Simulation summary

We ran DD-PBE0 on NaAlSe2 in I-42d (-0.8% uniaxial strain along [110]) and found that its theoretical band-gap energy is 4.27 eV. When MoIr₂ in #191 is calculated with GGA-PBEsol, the density of states within about 0.2 eV of the Fermi energy is 0.917 states/eV per atom and the mean Fermi speed is 5.343 10⁵ m/s. We ran GGA-PBEsol on Hf₅MoRu₄ in #123 and found that its minimum optical phonon frequency ω_min at the Γ point (imaginary modes negative) is 49.03 cm^-1. We ran rVV10 on C₈O₄Te₂ in #58 (+2% equibiaxial strain in (001)) and found that its average volume per atom is 16.5 Å^3/atom. When HfPd₂In in #123 (+0.8% equibiaxial strain in (001)) is calculated with r²SCAN, the average volume per atom is 18.2 Å^3/atom. When Al₈C₂S₇O in #8 is calculated with GGA-PBEsol, the CBM effective mass is 0.32 m0. We ran rev-vdW-DF2 on Ta₂WVS₈ in #44 (at a pressure of 0.5 GPa) and found that its average volume per atom is 18.3 Å^3/atom. When CSi₇ in #115 (ε_[110] = -3%, uniaxial) is calculated with GGA-PBEsol, the density of states within about 0.2 eV of the Fermi energy is 0.074 states/eV per atom, the strain energy is 6.495 meV/atom and the uniaxial stress (+ tensile, − compressive) is -3.824 GPa. We ran GGA-PBEsol on Cd7S5SeTe in R3m and found that its density of states within about 0.4 eV of the Fermi energy is 0.133 states/eV per atom. We ran LDA on NbIr₂Co in #123 and found that its density of states within about 0.2 eV of the Fermi energy is 0.537 states/eV per atom and its mean Fermi speed is 4.774 10⁵ m/s. We ran GGA-PBEsol on Pd4SnSb in P4mm (on the lattice of Ag4SnSb) and found that its density of states within about 0.2 eV of the Fermi energy is 0.515 states/eV per atom, its elastic modulus C11 is 71.15 GPa, its elastic modulus C12 is 48.06 GPa, its elastic modulus C13 is 50.99 GPa, its elastic modulus C33 is 109.4 GPa and its elastic modulus C44 is -39.55 GPa. We ran rev-vdW-DF2 on ScGe₃BiTe₆ in #160 (at a pressure of 6 GPa) (remark: doubtful: the average over energy may be far from the value at the Fermi level itself, and can even change the other way) and found that its density of states within about 0.4 eV of the Fermi energy is 0.287 states/eV per atom. When C₁₀H₉BrClNO₂ in #4 (at a pressure of 8 GPa) is calculated with LDA, the theoretical smallest valence-to-conduction band gap at the same k-point is 3.422 eV. When TlInSe in #12 (+1.5% equibiaxial strain in (001)) is calculated with LDA, the average volume per atom is 28.1 Å^3/atom. We ran HSE on HfTiVN4 in Cmc21 and found that its heat of formation is -1.41 eV/atom. When Ca₂N₂Br in #15 (-0.5% equibiaxial strain in (010)) is calculated with r²SCAN (remark: doubtful: the average over energy may be far from the value at the Fermi level itself, and can even change the other way), the density of states within about 0.2 eV of the Fermi energy is 0.343 states/eV per atom. We ran HSE on BaAl2O4 in P6322 (+1.2% biaxial strain in the (0001) plane) and found that its theoretical smallest valence-to-conduction band gap at the same k-point is 5.654 eV, its strain energy is 2.213 meV/atom and its ⟨σ∥⟩ (tension positive) is 2.230 GPa. Experimentally, BaAl2O4 (P63) has an optical gap of 6.5 eV (roughly, at 10 K, by ultraviolet excitation spectroscopy, on a powder). We ran HISS on Ca3MgGe6 in Pm and found that its average volume per atom is 26.4 Å^3/atom. We ran MACE-MPA-0 (machine-learned potential) on SnCd₅Se₅Te in #10 (at a pressure of 3 GPa) and found that its average volume per atom is 23.9 Å^3/atom. When TiNiGe in P-6m2 (on the lattice of TiIrGe) is calculated with OFR2 (remark: doubtful), the net magnetization is 0.00 Bohr magnetons per atom. When PtSiS in #29 is calculated with HSE, the average volume per atom is 16.0 Å^3/atom. When NaCd₂InS₄ in #8 is calculated with LDA (remark: doubtful), the hole effective mass (harmonic mean over directions) is 0.554 m0. When C2H6Hg in P21/c (at 1 GPa) is calculated with r2SCAN+D3(BJ), the average volume per atom is 9.6 Å^3/atom. When V₂GaC in #166 is calculated with RPA@r2SCAN, the heat of formation is -0.48 eV/atom. We ran HSE on YPt₃Ge in #99 and found that its theoretical band-gap energy is 0.00 eV. We ran GGA-PBEsol on VPt₄Si₅ in #156 (+2.4% biaxial strain parallel to (0001), zero out-of-plane strain) and found that its density of states within about 0.2 eV of the Fermi energy is 0.392 states/eV per atom, its strain energy is 20.96 meV/atom and its ⟨σ∥⟩ (tension positive) is 8.307 GPa. When WNb₂Pt in #38 is calculated with HSE03, the density of states within about 0.2 eV of the Fermi energy is 0.809 states/eV per atom. When PbGe₂SSe₂ in #156 is calculated with r²SCAN, the theoretical band-gap energy is 0.22 eV. We ran GGA-PBEsol on TaMoRu₃Co₃ in #115 (applied [100]–[001] shear of +1.5%) and found that its density of states within about 0.2 eV of the Fermi energy is 0.931 states/eV per atom, its strain energy is 1.759 meV/atom and its τ is 2.922 GPa. We ran HISS+SOC on TaP in #109 (ε_[110] = +0.8%, uniaxial) and found that its strain energy is 1.385 meV/atom and its uniaxial stress (+ tensile, − compressive) is 3.469 GPa. We ran TPSS on Ba₂PbTe₃ in #164 (-1% equibiaxial strain in (0001)) and found that its hole effective mass (harmonic mean over directions) is 0.575 m0. We ran PET-MAD-S 1.6 (machine-learned potential) on Ta₅Nb₄ in #139 (ε_[001] = +1.5%, uniaxial) and found that its strain energy is 0.597 meV/atom and its uniaxial stress (+ tensile, − compressive) is 0.780 GPa.